First-principles data

compound  symmetry  observed  method  average volume per atom [Å^3/atom]
Co  Fm-3m  volume = 11.13 Å³/atom (diffraction)  PBE  10.9
zinc-blende GaAs  -  volume = 22.59 Å³/atom (diffraction)  LAK  23.9